| formula | space group | case | method | remark | result | observed |
|---|---|---|---|---|---|---|
| Sn2PbSeTe2 | P3m1 | - | rSCAN | doubtful: it includes the strain energy of another functional's geometry | formation energy -0.4 eV per atom | - |
| Fe2BiAlO6 | R3 | uniaxial strain ε = -0.75% along [0001] | SCAN | - | net magnetization 0.0 μ_B/atom | - |
| NiCo2Si6 | C2/m | C2/m ordering | r²SCAN | doubtful: it includes the strain energy of another functional's geometry | formation energy -0.4 eV per atom | - |
| PbGeCTe | - | 2D sheet, strained +1% along both in-plane axes | LDA | doubtful | work function φ 3.7 eV | - |
| SnSi2O6 | C2 | - | GGA-PBE | - | electron band mass 0.61 mₑ | - |
| nickeline (NiAs) | P63/mmc | at a pressure of 15 GPa | LDA | - | DOS near EF (about ±0.2 eV) 0.450 states/eV per atom; mean Fermi speed 6.162 10⁵ m/s | - |
| HfZr2Al | Fm-3m | - | GGA-PBE | - | DOS near EF (about ±0.2 eV) 1.402 states/eV per atom; mean Fermi speed 2.507 10⁵ m/s | - |
| PbTiSr2O6 | P4/mmm | - | SevenNet-l3i5 (machine-learned potential) | without LO-TO splitting | ω_max(Γ) 731 cm⁻¹ | - |
| ZnMg2O3 | I4/mmm | +1.5% (001) biaxial strain, out-of-plane dimension fixed | GLLB-SC | - | calculated electronic band gap 4.4 eV | - |
| AlGa2P3 | Imm2 | - | GGA-PBE | - | maximum first-shell Al–neighbour separation r_max 2.382 Å | - |
| LiCdPO4 | Pnma | -2.25% uniaxial strain along [100] | PET-OMAD-S (machine-learned potential) | - | cell volume per atom 11 Å³/atom | unstrained LiCdPO4 (Pna21): volume = 11.54 Å³/atom (diffraction) |
| monoclinic HfO2 | P21/c | (001) plane strained biaxially by +2.4% | GGA-PBEsol | - | calculated direct band gap 3.973 eV | unstrained HfO2 (monoclinic, P21/c): smallest direct gap = 5.61 eV (powder, 300 K, diffuse reflectance) |
| FeSi-type CrSi | - | (001) plane strained biaxially by +2% | GGA-PBEsol | - | cell volume per atom 12 Å³/atom | unstrained CrSi (P213): volume = 12.33 Å³/atom (diffraction) |
| ordered AlP0.5As0.5 | P3m1 | lattice fixed to that of Ga2PAs | GGA-PBE | - | calculated electronic band gap 1.7 eV | - |
| Sc2SnTe4 | - | 2D sheet | SevenNet-0 (machine-learned potential) | - | average in-plane Young's modulus of the sheet 50.77 N/m | - |
| cubic perovskite CsCdF3 | Pm-3m | - | GGA-PBEsol | - | electron band mass 0.40 mₑ | - |
| ordered Hf0.5Zr0.5Cl4 | P2 | shear strain of +0.75% between the [100] and [010] directions | SevenNet-0+D3(BJ) (machine-learned potential) | - | energy difference ΔE with respect to the unstrained lattice 0.046 meV atom⁻¹; shear stress 0.074 GPa | - |
| AgLi4F5 | C2/m | - | GGA-PBE | - | cell volume per atom 11 Å³/atom | - |
| SnHgSe2 | R-3m | lattice fixed to that of PbSnSe2 | GGA-PBE | - | DOS near EF (about ±0.2 eV) 0.452 states/eV per atom; mean Fermi speed 5.531 10⁵ m/s | - |
| AlCuRbN2 | P-4m2 | - | LDA | doubtful: it includes the strain energy of another functional's geometry | formation energy -0.4 eV per atom | - |
| AuInCo4Se8 | F-43m | - | GGA-PBEsol | - | formation energy -0.3 eV per atom | - |
| RuSrBaO4 | I4mm | (001) plane strained biaxially by +2% | GGA-PBEsol | - | ε⊥ (normal to the (001) plane) -1.331 % | - |
| ordered AlP0.6Sb0.4 | R3m | - | r²SCAN | - | mh* (harmonic average over directions) 0.266 mₑ | - |
| TiNiSi | F-43m | - | GGA-PBE | without LO-TO splitting | ω_max(Γ) 328 cm⁻¹ | - |
| Pt3ZrSi4 | Pm | +3% (001) biaxial strain, out-of-plane dimension fixed | SevenNet-l3i5 (machine-learned potential) | - | energy difference ΔE with respect to the unstrained lattice 24.12 meV atom⁻¹; average in-plane stress (tensile positive) 7.309 GPa | - |
| hcp Sc | P63/mmc | - | GGA-PBEsol | - | lattice constant a 3.278 Å; cell parameter along the c axis 5.081 Å; density 3.158 g/cc; average nearest-neighbour interatomic distance 3.168 Å | a = 3.309, c = 5.268 Å (α, 298 K), density = 2992 kg/m³ (hexagonal) |
| FeB-type TiSi | Pnma | - | LDA | - | formation energy -0.9 eV per atom | formation enthalpy = -145 kJ/mol, or -0.752 eV/atom (direct reaction calorimetry) |
| Zn2AsBr | P2 | (001) plane strained biaxially by -0.8% | PBE+D3(BJ) | - | cell volume per atom 22 Å³/atom | - |
| CoNi3 | P63/mmc | - | LDA | - | net magnetization 0.9 μ_B/atom | CoNi3 (alloy, Fm-3m): saturation moment per atom = 0.9625 μB (magnetic induction) |
| cubic perovskite HfCaO3 | - | at a pressure of 9 GPa | LDA | doubtful | mh* (harmonic average over directions) 1.170 mₑ | - |
| CoTl2RbO3 | Pmmn | - | PBE+U | - | cell volume per atom 25 Å³/atom | - |
| AlGa5PAs5 | Pm | - | GGA-PBE | - | lattice constant a 6.984 Å; b 4.038 Å; cell parameter along the c axis 9.880 Å; density 4.655 g/cc; average nearest-neighbour interatomic distance 2.454 Å; β angle of the conventional unit cell 90.07 degrees | - |